{"formula": "Y4PdGa12", "sg": "Im-3m", "xc": "r²SCAN", "remark": "metallic, and in good metals electrons carry most of the heat", "κ_e (Wiedemann–Franz, 300 K) [W m-1 K-1]": 27, "K/G": 1.47, "v_l [km/s]": 4.91, "transverse sound velocity [km/s]": 2.93, "average sound velocity [km/s]": 3.25, "T_D [K]": 365, "minimum lattice contribution to the thermal conductivity [W m-1 K-1]": 0.85}
{"formula": "Rb6H2I3Br", "sg": "C2/m", "xc": "r2SCAN+rVV10", "magnitude of the Br quadrupole coupling constant [MHz]": 23.9, "frequency of the uppermost Br NQR line [MHz]": 12.0}
{"formula": "LaAuAl₆", "sg": "P4/mmm", "xc": "r²SCAN", "λ at the reflectance dip [nm]": 620, "dip reflectance [%]": 55}
{"formula": "MnVF₄", "sg": "Cmmm", "xc": "r2SCAN+U", "second-order elastic constant C44 [GPa]": 28.1, "second-order elastic constant C55 [GPa]": 29.1, "second-order elastic constant C66 [GPa]": 8.5}
{"formula": "C5H8N2O4S", "sg": "P21/c", "xc": "r2SCAN+rVV10", "energy spacing of the two uppermost valence bands [eV]": 0.00}
{"formula": "K₂MnW₃O₁₂", "sg": "R3̄m", "xc": "r2SCAN+U", "d_NN(W–O) [angstrom]": 1.86, "d_NN(Mn–O) [angstrom]": 1.87, "d_NN(K–O) [angstrom]": 3.04}
{"formula": "Y₅Ge₃C", "sg": "P6₃/mcm", "xc": "r²SCAN", "interband ε_2 at 3 eV": 12, "interband ε_2 at 5 eV": 10}
{"formula": "Ag6AuIn", "sg": "P4/mmm", "xc": "r²SCAN", "CIELAB lightness L*": 95, "CIE 1976 a* coordinate": -1, "CIE b*": 5, "metric chroma C*_ab": 5}
{"formula": "TlCuGaF₆", "sg": "C2", "xc": "r2SCAN shifted to the HSE06 gap", "E_onset (direct absorption, α = 1/μm) [eV]": 4.15, "calculated absorption onset relative to the band gap [eV]": 0.03, "E_onset (direct absorption, α = 10/μm) [eV]": 6.94, "α_direct at λ = 589 nm [per μm]": 0.00, "maximum theoretical PV efficiency for a 0.5-micrometer-thick absorber (direct absorption only) [%]": 0.0}
{"formula": "La₈Zn", "sg": "I4/mmm", "xc": "r²SCAN", "mean atomic volume [A^3/atom]": 33.8}
{"formula": "SrCaCuO₂Br₂", "sg": "I4mm", "xc": "r2SCAN+U+rVV10", "formation energy relative to the convex hull [meV/atom]": 3, "D_calc [g/cm^3]": 4.83}
{"formula": "Sc₅TiRu₆", "sg": "Cmmm", "xc": "r²SCAN", "bare Drude plasma energy [eV]": 6.69, "minimum Drude plasma frequency over polarization directions [eV]": 6.59, "lowest volume plasmon energy E_p [eV]": 11.13, "total solar absorptance of an opaque surface [%]": 41, "visible light transmission (VLT) through a 10 nm film [%]": 27, "width of the hyperbolic region [eV]": 0.00}
{"formula": "YSc₃Cu₄", "sg": "P4/mmm", "xc": "r²SCAN", "remark": "metallic, and in good metals electrons carry most of the heat", "K/G": 2.33, "v_l [km/s]": 5.03, "transverse sound velocity [km/s]": 2.63, "average sound velocity [km/s]": 2.94, "T_D [K]": 335, "minimum lattice contribution to the thermal conductivity [W m-1 K-1]": 0.84}
{"formula": "La₄RuGa₃", "sg": "Pmm2", "xc": "r²SCAN", "zz component of the Ru electric-field-gradient tensor in its principal axis system [×10²¹ V/m²]": -8.18, "(V_xx − V_yy)/V_zz at the Ru site": 0.74, "magnitude of the Ru quadrupole coupling constant [MHz]": 91.0, "frequency of the uppermost Ru NQR line [MHz]": 25.1}
{"formula": "Tl₂TbDySe₄", "sg": "P2/m", "xc": "r2SCAN+rVV10", "conduction-band effective mass [m_e]": 0.79}
{"formula": "C₅H₅CuIN₃O₂", "sg": "P2₁/c", "xc": "r2SCAN+rVV10", "mean atomic volume [A^3/atom]": 11.9, "lab value": "volume = 12.17 Å³/atom (298 K, diffraction)"}